First-principles data

Formula, Symmetry, Case, Functional, Remark, Result, experiment
BaSb2B2O7, R32, "Hg substituting for B, 1 in 6", HSE06 hybrid DFT, -, calculated largest eigenvalue gap in the neighborhood of the Fermi level 2.057 eV; calculated HOMO-LUMO gap 1.246 eV; net spin magnetic moment per cell 1 μ_B; largest on-site spin moment 0.169 μ_B, -
Be2SSe, I-42d, "As substituting for S, 1 in 8", DFT-LDA, -, calculated largest eigenvalue gap in the neighborhood of the Fermi level 1.797 eV; calculated HOMO-LUMO gap 0.000 eV, -
alpha-AgGaO2, R-3m, -, HSE06 hybrid DFT, -, calculated largest eigenvalue gap in the neighborhood of the Fermi level 2.054 eV; calculated HOMO-LUMO gap 2.054 eV, optical gap 2.38 eV (optical onset)
Sn₃GeSe₄, Pm, "Bi atom occupying a Se lattice site (site 1 of 4), 1-in-16 replacement", optB88-vdW, -, calculated largest eigenvalue gap in the neighborhood of the Fermi level 0.432 eV; calculated HOMO-LUMO gap 0.000 eV, -
BeGeAs2, I-42d, "Te substituting for As, 1 in 20", r2SCAN meta-GGA, -, calculated largest eigenvalue gap in the neighborhood of the Fermi level 0.826 eV; calculated HOMO-LUMO gap 0.000 eV, -
Ca₂MgPAs, Cmc2₁, "neutral antisite As on the P sublattice, supercell of 30 atoms", DFT-LDA, -, calculated largest eigenvalue gap in the neighborhood of the Fermi level 1.261 eV; calculated HOMO-LUMO gap 1.261 eV, -
In₄Al₃P₅Sb₂, Cm, "As atom occupying a Sb lattice site (next to 3 Al and 1 In), 1-in-4 replacement", GW (G0W0@HSE06), -, calculated largest eigenvalue gap in the neighborhood of the Fermi level 1.320 eV; calculated HOMO-LUMO gap 1.320 eV, -
Mg₂Y₃CrS₈, R3̄m, "Br atom occupying a S lattice site (next to 1 Mg and 3 Y), 1-in-16 replacement", optB86b-vdW, -, calculated largest eigenvalue gap in the neighborhood of the Fermi level 0.740 eV; calculated HOMO-LUMO gap 0.000 eV, -
P2S7, P-1, "neutral S vacancy (site 1 of 7), 36-atom cell", r2SCAN+D3(BJ), -, calculated largest eigenvalue gap in the neighborhood of the Fermi level 1.842 eV; calculated HOMO-LUMO gap 1.842 eV, -
BaNb₂O₆, Pbam, -, HSE06 hybrid DFT, -, calculated largest eigenvalue gap in the neighborhood of the Fermi level 4.094 eV; calculated HOMO-LUMO gap 4.094 eV, "BaNb2O6 (C2221): band gap 3.84 eV (powder, diffuse reflectance)"
Hf3PtS8, -, "neutral S vacancy (site 4 of 4) in a sheet, 36-atom cell", DFT-LDA, -, calculated largest eigenvalue gap in the neighborhood of the Fermi level 1.121 eV; calculated HOMO-LUMO gap 1.121 eV, -
wurtzite MgTe, -, "Nb atom occupying a Mg lattice site, 1-in-24 replacement", DD-r2SCANH, doubtful, calculated largest eigenvalue gap in the neighborhood of the Fermi level 1.939 eV, "undoped MgTe (β, wurtzite, P63mc): band gap 3.49 eV (direct)"